First-principles data

Formula	Symmetry	experiment	Method	Result
delta-TaN	Fm-3m	a = 4.33 Å (powder), density 15.6 g/cm³ (δ, fcc)	r2SCAN meta-GGA	cell parameter a 4.396 Å; theoretical density 15.24 g/cc; average nearest-neighbour interatomic distance 2.198 Å
CdZn3Se4	P-4m2	-	DFT (PBEsol)	cell parameter a 4.053 Å; lattice parameter c 11.57 Å; theoretical density 5.454 g/cc; average nearest-neighbour interatomic distance 2.470 Å